Calculated properties

- Rh5Ti [Cmmm], -2% uniaxial deformation along [001]: HSE06 minimum optical phonon frequency ω_min at the Γ point (imaginary modes negative) 132.6 1/cm
- rhombohedral barium titanium oxide, +1% uniaxial deformation along [11-20]: r²SCAN minimum optical phonon frequency ω_min at the Γ point (imaginary modes negative) 88.18 1/cm, lattice contribution to the thermal conductivity normal to the c axis at 300 K 5.697 W/m-K [measured: unstrained BaTiO3 (P4mm): thermal conductivity = 3.9 W/(m K) (single crystal, in the basal plane, 295 K, frequency-domain thermoreflectance)]
- O4Pb3Zn [Pmm2]: r²SCAN+rVV10 minimum optical phonon frequency ω_min at the Γ point (imaginary modes negative) 52.15 1/cm
- Zn2Si [Fm-3m], -2% biaxial strain in the (001) plane: r²SCAN minimum optical phonon frequency ω_min at the Γ point (imaginary modes negative) 129.4 1/cm
- Al6AsSb5 [Pmm2]: PBEsol minimum optical phonon frequency ω_min at the Γ point (imaginary modes negative) 47.98 1/cm
- Cd3HgSTe3 [R3m]: PET-OMat-S (machine-learned potential) minimum optical phonon frequency ω_min at the Γ point (imaginary modes negative) 21.67 1/cm
- ClInS [P2_1/m]: rVV10 (remark: doubtful: it relaxed to a cell whose proportions differ from the given one's by over 8%) minimum optical phonon frequency ω_min at the Γ point (imaginary modes negative) 45.67 1/cm
- CNV2 [P3m1], in the unit cell of Ta2CN: r²SCAN minimum optical phonon frequency ω_min at the Γ point (imaginary modes negative) 125.1 1/cm
- Cd2HgS4Zn [P-4m2]: Stillinger-Weber (force field) minimum optical phonon frequency ω_min at the Γ point (imaginary modes negative) 63.69 1/cm
- RbBe2F5 [C2]: r²SCAN+D4 minimum optical phonon frequency ω_min at the Γ point (imaginary modes negative) 60.50 1/cm, average ε_∞ 1.854, static refractive index n(0) averaged over directions 1.362 [measured: RbBe2F5 (phase not stated): refractive index = 1.332 (mean index)]
- AgGeP3Si [Cm]: PET-OMAD-S (machine-learned potential) minimum optical phonon frequency ω_min at the Γ point (imaginary modes negative) 67.15 1/cm, mean phonon thermal conductivity κ_ph at a temperature of 300 K 9.336 W/m-K, mean κ_lat of the monoisotopic crystal at T = 300 K 9.493 W/m-K
- GaHf2Mn3 [R-3m], (0001) in-plane biaxial strain of -0.5%: HSE06 minimum optical phonon frequency ω_min at the Γ point (imaginary modes negative) 123.6 1/cm
- Cd2TaTi [P4/mmm]: HSE06 (remark: doubtful: the cell isn't fully relaxed) minimum optical phonon frequency ω_min at the Γ point (imaginary modes negative) 83.74 1/cm
- Al2As8Ga3In3 [R3m]: PET-OMAD-S (machine-learned potential) minimum optical phonon frequency ω_min at the Γ point (imaginary modes negative) 24.40 1/cm, mean phonon thermal conductivity κ_ph at a temperature of 300 K 11.12 W/m-K, lattice contribution to the thermal conductivity normal to the c axis at 300 K 13.36 W/m-K, κ_ph ∥ c at 300 K 6.628 W/m-K, mean κ_lat of the monoisotopic crystal at T = 300 K 11.17 W/m-K
- L12 HfPt3 [Pm-3m]: PBEsol minimum optical phonon frequency ω_min at the Γ point (imaginary modes negative) 117.5 1/cm
- Cu2CdZrS2Se2 [Fmm2]: PBEsol minimum optical phonon frequency ω_min at the Γ point (imaginary modes negative) 45.66 1/cm